At the GGA-PBEsol level, Fe2Co3 in R-3m (remark: not the ground state) shows a length of lattice vector a of 2.453 Å, a cell parameter along the c axis of 30.32 Å, a mass density of 9.099 g/cm3, a mean nearest-neighbour (NN) spacing of 2.451 Å and a shortest nearest-neighbor distance of 2.450 Å.
At the GGA-PBEsol level, a (110) film of VNi (about 9 Å thick ({100} on the underlying cubic axes)) shows a length of lattice vector a of 3.518 Å, a unit-cell edge length b of 3.690 Å, a mean nearest-neighbour (NN) spacing of 2.442 Å and a height difference Δz between the highest and lowest atoms of 6.962 Å.
According to r²SCAN, Nb3Te4 in No. 176 has a length of lattice vector a of 10.81 Å and a cell parameter along the c axis of 3.660 Å. In experiments on it, a = 10.671, c = 3.647 Å (X-ray powder diffraction).
According to GGA-PBEsol, iron at the cobalt position (site 2 of 3) in Mn3Co4Pt in No. 115 (1 in 16) (remark: doubtful) has a length of lattice vector a of 3.581 Å, a cell parameter along the c axis of 7.071 Å, a ⟨dNN⟩ (dopant site, 12-fold coordination) of 2.479 Å and a change in average atomic volume of 0.161 %.
According to r²SCAN, nickel at the copper position (site 1 of 2) in BeCu2SnTe4 in No. 82 (1 in 8) has a length of lattice vector a of 6.037 Å, a cell parameter along the c axis of 11.84 Å, a ⟨dNN⟩ (dopant site, 4-fold coordination) of 2.545 Å and a change in average atomic volume of -0.322 %.
At the r²SCAN level, arsenic at the sulfur position (next to 1 Cr, 2 Ga and 1 Mg) in MgCrGaS4 in No. 74 (1 in 16) shows a length of lattice vector a of 7.178 Å, a unit-cell edge length b of 7.228 Å, a cell parameter along the c axis of 10.46 Å, a ⟨dNN⟩ (dopant site, 4-fold coordination) of 2.528 Å and a change in average atomic volume of 1.039 %.
According to r²SCAN, Pb substituting for Ag in Ag2InSnTe4 in I-42m (1 in 8) has a length of lattice vector a of 6.673 Å, a cell parameter along the c axis of 13.07 Å, a ⟨dNN⟩ (dopant site, 4-fold coordination) of 3.130 Å and a change in average atomic volume of 3.434 %.
According to r²SCAN, Li substituting for Mg (next to 1 Cu, 9 Mg and 2 Y) in Mg11YCu in C2/m (4.55% Li) has a length of lattice vector a of 5.662 Å, a unit-cell edge length b of 14.28 Å, a cell parameter along the c axis of 7.558 Å, a ⟨dNN⟩ (dopant site, 12-fold coordination) of 3.106 Å and a change in average atomic volume of -0.735 %.
According to r²SCAN+D3(BJ), ZrPtS2Se2 in No. 164 has a length of lattice vector a of 3.684 Å and a cell parameter along the c axis of 11.40 Å.
According to GGA-PBEsol, Ti2Cu3Al in No. 65 has a length of lattice vector a of 4.126 Å, a unit-cell edge length b of 12.68 Å, a cell parameter along the c axis of 3.115 Å, a mass density of 6.386 g/cm3, a mean nearest-neighbour (NN) spacing of 2.543 Å and a shortest nearest-neighbor distance of 2.495 Å.
According to r²SCAN, ordered Ba0.5Ca0.5ZnGa in No. 164 has a length of lattice vector a of 4.575 Å and a cell parameter along the c axis of 8.008 Å.
According to GGA-PBEsol, HfWS4 in No. 4 has a length of lattice vector a of 5.706 Å, a unit-cell edge length b of 6.242 Å, a cell parameter along the c axis of 5.880 Å, a mass density of 7.860 g/cm3, a mean nearest-neighbour (NN) spacing of 2.445 Å and a β (conventional cell) of 98.18 degrees.
At the r²SCAN level, Mg6SSe5 in No. 12 shows a length of lattice vector a of 6.649 Å, a unit-cell edge length b of 11.52 Å and a cell parameter along the c axis of 6.647 Å.
At the GGA-PBEsol level, P substituting for O (2-fold site) in alpha-UO3 in P-3m1 (1 in 27) shows a length of lattice vector a of 3.748 Å, a cell parameter along the c axis of 4.252 Å, a ⟨dNN⟩ (dopant site, 2-fold coordination) of 2.428 Å and a change in average atomic volume of 2.580 %.
According to r²SCAN, Ba3Ag8Ga3 in P-1 has a length of lattice vector a of 4.738 Å, a unit-cell edge length b of 8.917 Å and a cell parameter along the c axis of 9.092 Å.
At the r²SCAN level, Si substituting for In (site 2 of 4) in In4GaAlSb6 in C2 (1 in 12) shows a length of lattice vector a of 8.105 Å, a unit-cell edge length b of 24.23 Å, a cell parameter along the c axis of 3.180 Å, a ⟨dNN⟩ (dopant site, 6-fold coordination) of 2.889 Å and a change in average atomic volume of -1.106 %.